{"formula": "rhombohedral Sc3Y2Ga2N7", "sg": "R3m", "case": "under biaxial strain of +2.4% in the (0001) plane, other dimensions fixed", "xc": "HSE06", "computed band gap [eV]": 1.5}
{"formula": "trigonal Ti2Zr2S7Se", "sg": "P3m1", "case": "keeping the Hf2Zr2S7Se lattice", "xc": "HSE03", "computed smallest direct gap [eV]": 0.726, "median energy of the optical transitions [eV]": 3.646}
{"formula": "hexagonal CsCoCl3 (cesium trichlorocobaltate(II))", "sg": "P63/mmc", "case": "under biaxial strain of +2.25% in the (0001) plane, other dimensions fixed", "lab value": "CsCoCl3 (P63/mmc): ordered moment = 3.11 μB (for Co, extrapolated to 0 K, by neutron diffraction, on a single crystal)", "xc": "LDA", "density of states within about 0.2 eV of the Fermi level [states/eV per atom]": 0.930, "spin polarisation near the Fermi level [%]": -99.92, "largest spin moment on one atom [μB]": 2.393}
{"formula": "monoclinic Si2CGe", "sg": "C2/m", "xc": "HSE06", "remark": "doubtful: it includes the strain energy of another functional's geometry", "formation energy [eV/atom]": 1.2}